Tm3InN (Pm-3m): calculated and measured properties

Volume. Measurements give 20.87 Å³/atom (diffraction). Calculations give 20.53 Å³/atom with r2SCAN+rVV10, 21.16 Å³/atom with DFT (PBE) and 20.77 Å³/atom with DFT (r2SCAN).